Simulation summary

spinel Mn2TiO4 in Fd-3m | DFT (PBEsol) (remark: not the ground state) | magnetization M 1.4 μB per atom; vs measured: saturation moment per atom 0.0643 μB (spinel)
HfWN2 in P-6m2, at 4 GPa | r2SCAN meta-GGA | calculated Eg 0.0 eV
Sc5BN6 in P3m1 | SevenNet-0 (machine-learned potential) | volume per atom 13 Å^3/atom
CdHg4S5 in R3m | DFT (PBEsol) | ΔHf -0.3 eV atom⁻¹
CuGaS2 in P3m1 | MACE-MPA-0 (machine-learned potential) | elastic stiffness constant C44 19.33 GPa
ZnBiSbTe4, two-dimensional structure | HSE06 hybrid DFT | VBM depth below vacuum 5.0 eV
BeZnO2 in P3m1 | DFT (PBEsol) | calculated Eg 2.1 eV
ScBiAl2O6 in R3, +1.6% uniaxial strain along [1-100], other dimensions held | DFT (PBE) | strain energy per atom 2.445 meV/atom | uniaxial stress (tension positive) 4.968 GPa
GaSb in I-4m2, -0.75% uniaxial strain along [110] | RPBE | softest optical mode frequency at q = 0 (negative if unstable) 43.52 cm^-1
CsLaNb2O7 in P4/mmm | HSE06@PBE | calculated minimum direct band gap 3.788 eV
ScYO3 in R-3c, at 5 GPa | DFT (PBE) | volume per atom 14 Å^3/atom
LiScO2 in P3m1, on the lattice of LiAlO2 | GW (G0W0@PBE) | calculated Eg 5.3 eV
AlCu in R-3m, -2% biaxial strain in the (0001) plane | DFT (PBEsol) | DOS within ~0.2 eV of EF 0.320 states/eV per atom | average band velocity magnitude at EF 8.846 10⁵ m/s | strain energy per atom 8.903 meV/atom | avg. in-plane stress (+ = tension) -5.449 GPa
In4N3As in P3m1 | DFT (PBE) | ΔHf 0.2 eV atom⁻¹
ScBN2 in Pmma | rev-vdW-DF2 | conduction-band effective mass 0.32 mₑ
Sc4MnRu6Ge6 in Im-3m | DFT (PBE) | ΔHf -0.6 eV atom⁻¹
AlMoN2 in P-3m1 | DFT (PBE) (remark: doubtful: it includes the strain energy of another functional's geometry) | ΔHf -0.7 eV atom⁻¹
columbite-type SnO2 | optB88-vdW | volume per atom 12 Å^3/atom; vs measured: SnO2 (P42/mnm): volume 11.91 Å³/atom (diffraction)
Ge3C in Pmn2_1 | DFT (PBEsol) | DOS within ~0.2 eV of EF 0.085 states/eV per atom
MgZn2O3 in Cmc2_1, +3% biaxial strain in the (001) plane, other dimensions held | DFT (PBE) (remark: doubtful) | hole effective mass (harmonic mean over directions) 0.750 mₑ
rutile WO2, -1.2% biaxial strain in the (001) plane | DFT (PBEsol) (remark: doubtful) | DOS within ~0.2 eV of EF 0.266 states/eV per atom
ScInGa2O6 in P-3m1 | DFT (PBEsol) | K0 191 GPa
HfZrSnSe6 in P3m1 | SevenNet-0 (machine-learned potential) | K0 61 GPa
Ba3HfSn2O9 in P4/mmm, -3% biaxial strain in the (001) plane, other dimensions held | mBJ | calculated minimum direct band gap 4.101 eV